At the r2SCAN meta-GGA level, AlSnF7 (space group Imma, orthorhombic) (remark: the crystal is unstable) shows an energy to give off F2 of 4.99 eV per molecule.

According to r2SCAN meta-GGA, Ni3AlSn (space group P-3m1, trigonal) has an energy of formation of -0.36 eV/atom.

At the r2SCAN+rVV10 level, MgSe (space group P63/mmc) (no spin) shows a volume of 24.3 Å³/atom.

At the r2SCAN+U level, FeAlO3 (space group C2/m, monoclinic) shows a shear modulus of 75 GPa and a Young's modulus of 195 GPa.

At the r2SCAN meta-GGA level, Cu2Se (space group P43212, tetragonal) shows a shear modulus of 30 GPa and a Young's modulus of 80 GPa.

At the vdW-DF3-opt2 level, NaCl-type SnSe shows an energy of formation of -0.46 eV/atom. Experimentally, SnSe (Pnma) has a formation enthalpy of -21.7 kcal/mol, or -0.471 eV/atom (298 K, hot-zone calorimetry).

At the r2SCAN+U level, NaAg2Cu2Fe5Se10 (space group I-4) shows a density of 5.03 g/cm³.

According to r2SCAN+U, ScCrF5 (space group P-1) has an energy of formation of -3.58 eV/atom.

At the r2SCAN+rVV10 level, Bi2ZrSnS6 (space group P21/m, monoclinic) shows a density of 5.39 g/cm³, an energy above competing phases of 20 meV/atom and a cohesive energy of 4.16 eV/atom.

According to r2SCAN meta-GGA, Ba3NiTe4 (space group P-6m2) has an energy of formation of -1.40 eV/atom.

At the r2SCAN meta-GGA level, the (211) surface of Mn4IrGa (space group P21/m) shows a work function of 4.51 eV.

According to r2SCAN meta-GGA, VWSi2 (space group Pmma, orthorhombic) (remark: the magnetic order is undecided) has a largest atomic moment of 0.91 μB, a magnetisation of 0.08 T, a size of the spin polarisation at Fermi level of 5 % and a lead of parallel spins over the best other order of 0.0 meV per magnetic atom.

At the r2SCAN meta-GGA level, the (10-13) surface of WOs3 (space group P63/mmc) shows a work function of 4.71 eV.

At the r2SCAN meta-GGA level, CoNiGe(101) (space group Pnma, orthorhombic) shows a surface energy of 1.61 J/m2.

According to r2SCAN+U, Ni10Re2O17 (space group P-3, trigonal) has a bulk modulus of 54 GPa.

According to HSE06 hybrid DFT, Lu6MgSnO12 (space group Pa-3, cubic) (no spin) has a calculated band gap of 4.14 eV.

According to r2SCAN meta-GGA, Sc2Ir (space group Fd-3m, cubic) has a density of 8.12 g/cm³, an energy above competing phases of 50 meV/atom, a cohesive energy of 5.85 eV/atom and a states at Fermi level of 1.07 per eV per atom.

At the PBEsol+DMFT at 600 K with a fixed double counting, paramagnetic level, Co2TiIn (space group Pmma, orthorhombic) shows a paramagnet's gap by DMFT of 0.0 eV, a mass enhancement by DMFT of 1.74, an electronic heat capacity coefficient γ by DMFT, per formula unit of 27.6 mJ/(mol K²), a largest instantaneous local moment along one axis by DMFT of 1.65 μB and a paramagnet's largest lasting local moment along one axis by DMFT of 0.63 μB.

According to r2SCAN+U, K2MnV2O7 (space group P-421m, tetragonal) has a volume of 17.1 Å³/atom.

According to r2SCAN meta-GGA, LaCu5Si (space group Cmcm, orthorhombic) has a volume of 14.9 Å³/atom.

According to r2SCAN meta-GGA, Ti2NbMo (space group F-43m, cubic) has a largest atomic moment of 1.01 μB, a magnetisation of 0.39 T, a size of the spin polarisation at Fermi level of 31 % and a lead of parallel spins over the best other order of 47.7 meV per magnetic atom.

At the r2SCAN+U level, CuCdO2 (space group C2/m, monoclinic) shows a net moment of 0.00 μB/atom.

At the r2SCAN+U level, CoSnO3 (space group P63mc, hexagonal) shows an energy of formation of -1.51 eV/atom.

At the r2SCAN+rVV10 level, BaC2O4·H2O (space group C2/m, monoclinic) shows a shear modulus of 19 GPa and a Young's modulus of 50 GPa.

According to r2SCAN+rVV10, Pt2GaAlTe5 (space group P-3m1, trigonal) (no spin) has an energy of formation of -0.27 eV/atom.

According to r2SCAN+rVV10, SnSe7 (space group I4/mmm, tetragonal) has an energy of formation of 0.08 eV/atom.

At the r2SCAN meta-GGA level, MgHg2CoTe4 (space group I-42m, tetragonal) shows a bulk modulus of 42 GPa.

According to r2SCAN meta-GGA, TiTa2AgZnSn2Ge (space group Pbcm) has a density of 9.92 g/cm³, an energy above competing phases of 68 meV/atom, a cohesive energy of 4.61 eV/atom and a states at Fermi level of 0.43 per eV per atom.

According to diffusion Monte Carlo on cohesion (with LDA's fixed nodes, against r2SCAN), AlPO4 (space group P21, monoclinic) has a correction by diffusion Monte Carlo to the cohesive energy of -0.01 eV per atom.

According to r2SCAN meta-GGA, ScW (space group P4/mmm, tetragonal) has an energy of formation of 0.68 eV/atom.

According to r2SCAN meta-GGA, Zn2SiO4-III (space group Pnma) has a volume of 12.4 Å³/atom. Measurements on Zn2SiO4 (R-3) find a volume of 12.42 Å³/atom (diffraction).

At the r2SCAN meta-GGA level, La2Ge2AsN5 (space group P21, monoclinic) (no spin) shows an energy of formation of -0.70 eV/atom.